## CdF2 (space group P-3m1, no. 164)
HSE06@PBE results
calculated smallest direct gap: 4.633 eV
measured: CdF2 (Fm-3m): smallest direct gap = 8.7 eV

## In2Al2PAs3 (space group R3m, no. 160), on the lattice of In2Ga2PAs3
PBE+D3(BJ) results
calculated smallest direct gap: 0.821 eV

## rutile TiO2 (space group P42/mnm, no. 136)
B3LYP results
calculated smallest direct gap: 3.651 eV
measured: smallest direct gap = 3.2 eV (rutile)

## Sr2HfSnO6 (space group P4/mmm, no. 123), started as P4mm
DFT-r2SCAN results
calculated smallest direct gap: 3.883 eV

## GeSiO4 (space group Cmmm, no. 65), +2% uniaxial strain along [100]
DFT-PBE results
calculated smallest direct gap: 2.608 eV

## AlInGa4P4As2 (space group Cm), -2% biaxial strain in the (100) plane
PBE+D4 results
calculated smallest direct gap: 1.355 eV

## ilmenite CdSnO3 (space group R-3)
DFT-HSE06 results
calculated smallest direct gap: 2.825 eV
measured: band gap = 3.07 eV (ilmenite)

## BaTiO3 (space group Pm-3m, no. 221), on the lattice of SrTiO3
LDA (VWN) results
calculated smallest direct gap: 1.862 eV
measured: unstrained BaTiO3 (Pm-3m): band gap = 3.41 eV (thermal gap from high-temperature equilibrium conductivity (above 600 C), conductivity minimum vs PO2)